In3AuAl3Ge2 (space group P-62m) was studied in r²SCAN, where its average volume per atom equals 20.0 A^3/atom.

Within r²SCAN, Cs$_3$RbOI$_2$ (space group Immm, no. 71) is found to have an average volume per atom of 45.7 A^3/atom.

MnP-type PdSi (space group Pnma) (at 3 GPa) was studied in revTPSS, where its average volume per atom equals 14.3 A^3/atom. Experimentally, PdSi (Pnma) at ambient pressure has a volume of 14.51 Å³/atom (diffraction).

the lead magnesium chloride PbMg$_2$Cl$_6$ (space group P$\bar{3}$1m, no. 162) was studied in BEEF-vdW, where its average volume per atom equals 26.3 A^3/atom.

Within r2SCAN+D3(BJ), Zr6AlGaP (space group P-6) is found to have an average volume per atom of 19.9 A^3/atom.

La$_2$Ni$_2$SnSiAs$_2$ (space group P4mm, no. 99) (ε$_{biax}$ = -0.5% in the (001) plane) was studied in PET-MAD-S 1.6 (machine-learned potential), where its average volume per atom equals 21.1 A^3/atom.

Within GGA-PBEsol, TiSi$_2$C$_3$ (space group P3m1, no. 156) (under 6 GPa pressure) is found to have an average volume per atom of 10.8 A^3/atom.

Within DFT-LDA, Ge2H8N2 (space group P21/c) (at 2 GPa) is found to have an average volume per atom of 8.7 A^3/atom.

Within HSE, Zr2CoNiSi2 (space group C2/m) (-0.75% uniaxial strain along [100]) is found to have an average volume per atom of 14.5 A^3/atom.

Pb₄Cu₄TeSSe₄ (space group P-1, #2) ((100) biaxial strain, ε = +1.2%) was studied in vdW-DF3-opt2, where its average volume per atom equals 23.2 A^3/atom.

the calcium aluminum telluride Ca$_2$Al$_2$Te$_5$ (space group P$\bar{3}$m1, no. 164) was studied in r2SCAN+D3(BJ), where its average volume per atom equals 32.7 A^3/atom.

Within DFT-LDA, the palladium lead arsenide Pd$_7$PbAs$_2$ (space group I4/mmm, no. 139) is found to have an average volume per atom of 16.1 A^3/atom.

C$_{28}$H$_{22}$O$_2$S$_4$ (space group P2$_1$/c, no. 14) (under 4 GPa pressure) was studied in r2SCAN+D3(BJ), where its average volume per atom equals 8.9 A^3/atom. Experimentally, C28H22O2S4 (P21/c) at ambient pressure has a volume of 10.96 Å³/atom (173 K, diffraction).

La2HfO2 (space group I4/mmm) was studied in GGA-PBEsol, where its average volume per atom equals 23.9 A^3/atom.

Mn$_4$C$_2$PSe (space group P$\bar{6}$m2, no. 187) was studied in MACE-MPA-0 (machine-learned potential), where its average volume per atom equals 11.0 A^3/atom.

the lithium iron arsenide Li$_4$FeAs$_2$ (space group Immm, no. 71) was studied in r²SCAN, where its average volume per atom equals 24.6 A^3/atom.